* vanadium chloride VCl2 (C2/m), +1.5% [010]/[001] shear strain: HISS largest spin moment on one atom 2.634 μB
* CsCl-type LuHg (Pm-3m): r2SCAN volume 24 Å³ per atom; vs experimental value: volume = 23.46 Å³/atom (diffraction)
* In2BiAs (I-42d): rSCAN (remark: doubtful: it includes the strain energy of another functional's geometry) formation energy -0.2 eV per atom
* ThCr2Si2-type BaRu2As2: optB86b-vdW volume 21 Å³ per atom
* B2 TiCu (Pm-3m), fixed TiRu cell: r2SCAN magnetic moment 0.5 μB per atom
* GaAlPSb (Pmc21), fixed GaAlAsSb cell: HSE06 (remark: without LO-TO splitting) highest zone-center phonon 401 cm⁻¹
* wurtzite MgTe: PBEsol lowest optical phonon at the zone centre (negative if imaginary) 36.35 cm⁻¹, mean lattice thermal conductivity at 300 K 8.642 W/(m K), lattice thermal conductivity across the c axis at 300 K 8.250 W/(m K), lattice thermal conductivity along the c axis at 300 K 9.427 W/(m K), mean lattice thermal conductivity at 300 K with a single isotope of each element 8.889 W/(m K)
* rhenium boride ReB2 (R-3m): PET-OMAD-S (machine-learned potential) volume 9 Å³ per atom; vs experimental value: ReB2 (P63/mmc): volume = 9.08 Å³/atom (diffraction)